First-principles data

1. IrN2 in P21/c, As substituting for N (site 1 of 2), 1 in 32: r2SCAN meta-GGA unit cell dimension a 4.875 angstrom, b 4.945 angstrom, lattice parameter c 4.926 angstrom, mean distance between the dopant and the closest atom 1.733 angstrom, relative change in mean atomic volume 2.724 %
2. tetragonal La5CSe4 in No. 79, S dopant on a Se site (SSe), on 1 of 12 sublattice sites: r2SCAN meta-GGA unit cell dimension a 9.461 angstrom, lattice parameter c 6.035 angstrom, average of the 6 shortest interatomic distances from the doping site 3.000 angstrom, relative change in mean atomic volume -0.733 %
3. tetragonal Zn2NiRh4Hf in No. 123, In dopant on a Zn site (InZn) (14-fold site), on 1 of 8 sublattice sites: DFT (PBEsol) unit cell dimension a 4.301 angstrom, lattice parameter c 6.028 angstrom, average of the 14 shortest interatomic distances from the doping site 2.868 angstrom, relative change in mean atomic volume 1.301 %
4. MoVSe2Te2 in P3m1, Ta substituting for V, 1 in 4: r²SCAN+rVV10 unit cell dimension a 3.464 angstrom, lattice parameter c 13.55 angstrom, average of the 6 shortest interatomic distances from the doping site 2.658 angstrom, relative change in mean atomic volume 1.350 %
5. monoclinic As2SSe2 in No. 12, Cl dopant on a Se site (ClSe) (3-fold site), on 1 of 12 sublattice sites: HSE06+D3 (remark: doubtful: two programs disagree under rVV10) unit cell dimension a 14.16 angstrom
6. 2H-ScCuO2 in P63/mmc: HSE06 hybrid DFT unit cell dimension a 3.223 angstrom, lattice parameter c 11.37 angstrom; vs experiment: a = 3.216, c = 11.409 Å (11 K, diffraction)
7. tetragonal SnGe2SiSe8 in No. 81, Bi dopant on a Se site (BiSe) (next to 1 Ge and 1 Si), on 1 of 16 sublattice sites: r2SCAN meta-GGA unit cell dimension a 5.899 angstrom, lattice parameter c 10.03 angstrom, average of the 2 shortest interatomic distances from the doping site 2.713 angstrom, relative change in mean atomic volume 0.733 %
8. tetragonal Ta2NbZrGe2 in No. 99: r2SCAN meta-GGA unit cell dimension a 3.808 angstrom, lattice parameter c 7.414 angstrom, calculated density 10.68 g/cm^3, average nearest-neighbor distance 2.725 angstrom, average nearest-neighbor distance around Ge (CN = 9) 2.765 angstrom
9. Li3Ti4O8 in C2/m: r2SCAN meta-GGA unit cell dimension a 8.098 angstrom, b 8.317 angstrom, lattice parameter c 5.764 angstrom, conventional unit cell angle β 134.2 °
10. hexagonal AlMgCa in No. 189, In dopant on an Al site (InAl) (next to 6 Ca and 3 Mg), on 1 of 9 sublattice sites: r2SCAN meta-GGA (remark: doubtful: the k-mesh, or the interpolation on it, may be too coarse) unit cell dimension a 8.081 angstrom, lattice parameter c 4.103 angstrom
11. tetragonal Sn2ZrHfS8 in No. 119: HSE06 hybrid DFT unit cell dimension a 8.383 angstrom, lattice parameter c 8.041 angstrom
12. orthorhombic Ga4Zn3NiSr2 in No. 21, Pb dopant on a Ga site (PbGa) (site 1 of 3), on 1 of 12 sublattice sites: r2SCAN meta-GGA unit cell dimension a 6.143 angstrom, b 6.149 angstrom, lattice parameter c 10.59 angstrom, average of the 4 shortest interatomic distances from the doping site 2.787 angstrom, relative change in mean atomic volume 2.309 %
13. monoclinic NbTaAl2O8 in No. 8: r2SCAN meta-GGA unit cell dimension a 12.14 angstrom, b 3.773 angstrom, lattice parameter c 6.471 angstrom, calculated density 5.364 g/cm^3, average nearest-neighbor distance 1.861 angstrom, conventional unit cell angle β 107.7 °
14. CaTa4O11 in P6322: HSE06 hybrid DFT unit cell dimension a 6.213 angstrom, lattice parameter c 12.27 angstrom; vs experiment: a = 6.23, c = 12.22 Å (calciotantite)
15. monoclinic In4P2AsSb in No. 8, Si dopant on an As site (SiAs) (site 2 of 2), on 1 of 4 sublattice sites: r2SCAN meta-GGA unit cell dimension a 28.50 angstrom, b 4.261 angstrom, lattice parameter c 7.547 angstrom, average of the 4 shortest interatomic distances from the doping site 2.579 angstrom, relative change in mean atomic volume -0.312 %
16. trigonal Cu6CaSb4 in No. 143: r2SCAN meta-GGA unit cell dimension a 7.586 angstrom, lattice parameter c 4.059 angstrom
17. monoclinic PtCo3Fe in No. 11: r2SCAN meta-GGA unit cell dimension a 5.755 angstrom, b 3.628 angstrom, lattice parameter c 5.786 angstrom, calculated density 11.76 g/cm^3, average nearest-neighbor distance 2.468 angstrom, conventional unit cell angle β 91.12 °
18. monoclinic Ti2La2SiO9 in No. 12, Ce dopant on a La site (CeLa) (19-fold site), on 1 of 4 sublattice sites: DFT (PBEsol) unit cell dimension a 16.88 angstrom, b 5.691 angstrom, lattice parameter c 7.613 angstrom, mean distance between the dopant and the closest atom 2.204 angstrom, relative change in mean atomic volume -0.868 %
19. CaPdAgZn in R3m, Pt substituting for Pd, 1 in 8: r2SCAN meta-GGA unit cell dimension a 4.429 angstrom, lattice parameter c 14.64 angstrom, average of the 10 shortest interatomic distances from the doping site 2.852 angstrom, relative change in mean atomic volume -0.077 %
20. GaTi2C MAX phase, Ru dopant on a Ti site (RuTi), on 1 of 16 sublattice sites: r2SCAN meta-GGA unit cell dimension a 3.053 angstrom, lattice parameter c 13.31 angstrom, average of the 3 shortest interatomic distances from the doping site 2.119 angstrom, relative change in mean atomic volume -1.330 %
21. Ag5Al3 in R3m, Li substituting for Ag (site 4 of 5), 1 in 20: r2SCAN meta-GGA unit cell dimension a 2.914 angstrom, lattice parameter c 54.19 angstrom, average of the 12 shortest interatomic distances from the doping site 2.873 angstrom, relative change in mean atomic volume -0.539 %
22. orthorhombic MoTaGe2Si2 in No. 38: r2SCAN meta-GGA unit cell dimension a 4.659 angstrom, b 4.671 angstrom, lattice parameter c 8.135 angstrom, calculated density 8.972 g/cm^3, average nearest-neighbor distance 2.674 angstrom, average nearest-neighbor distance around Ta (CN = 10) 2.697 angstrom
23. tetragonal GaCo4Sc5 in No. 123: DFT (PBEsol) unit cell dimension a 3.115 angstrom, lattice parameter c 15.75 angstrom, calculated density 5.763 g/cm^3, average nearest-neighbor distance 2.678 angstrom, min. internuclear distance 2.642 angstrom
24. tetragonal NiBa2O4 in No. 139, K dopant on a Ba site (KBa), 10% K substitution: r2SCAN meta-GGA unit cell dimension a 3.948 angstrom, lattice parameter c 13.01 angstrom, average of the 9 shortest interatomic distances from the doping site 2.795 angstrom, relative change in mean atomic volume -0.116 %
25. tetragonal Zn2Cd2MgO5 in No. 119: r2SCAN meta-GGA unit cell dimension a 3.338 angstrom, lattice parameter c 24.11 angstrom
26. stannite SnFeCu2S4, Zn dopant on a Cu site (ZnCu), on 1 of 8 sublattice sites: r2SCAN meta-GGA (remark: not the ground state) unit cell dimension a 5.463 angstrom, lattice parameter c 10.67 angstrom, average of the 4 shortest interatomic distances from the doping site 2.342 angstrom, relative change in mean atomic volume 1.045 %
27. HfSnS3Se in P-1, Br substituting for Se, 1 in 4: r²SCAN+D3(BJ) unit cell dimension a 3.662 angstrom, b 6.349 angstrom, lattice parameter c 12.59 angstrom, average of the 3 shortest interatomic distances from the doping site 2.777 angstrom, relative change in mean atomic volume -0.269 %
28. monoclinic Zr8C3N2 in No. 12, O dopant on a C site (OC) (site 2 of 2), on 1 of 6 sublattice sites: r2SCAN meta-GGA unit cell dimension a 11.39 angstrom, b 6.575 angstrom, lattice parameter c 5.716 angstrom, average of the 6 shortest interatomic distances from the doping site 2.296 angstrom, relative change in mean atomic volume -1.084 %
29. tetragonal InIr2U2 in No. 127, Sn dopant on an In site (SnIn), on 1 of 6 sublattice sites: DFT (PBEsol) unit cell dimension a 7.596 angstrom, lattice parameter c 3.463 angstrom, average of the 14 shortest interatomic distances from the doping site 3.239 angstrom, relative change in mean atomic volume 0.077 %
30. hexagonal Rh3Y2Si in No. 194: r2SCAN meta-GGA unit cell dimension a 5.536 angstrom, lattice parameter c 7.780 angstrom, calculated density 8.277 g/cm^3, average nearest-neighbor distance 2.640 angstrom, min. internuclear distance 2.513 angstrom
31. monoclinic PdAg2F4 in No. 14: DFT (PBEsol) unit cell dimension a 4.017 angstrom, b 8.703 angstrom, lattice parameter c 5.654 angstrom, calculated density 6.713 g/cm^3, average nearest-neighbor distance 2.093 angstrom, conventional unit cell angle β 94.80 °
32. tetragonal ZrHf4C4 in No. 87, Si dopant on a C site (SiC), on 1 of 16 sublattice sites: r2SCAN meta-GGA unit cell dimension a 7.460 angstrom, lattice parameter c 4.661 angstrom, average of the 6 shortest interatomic distances from the doping site 2.485 angstrom, relative change in mean atomic volume 2.651 %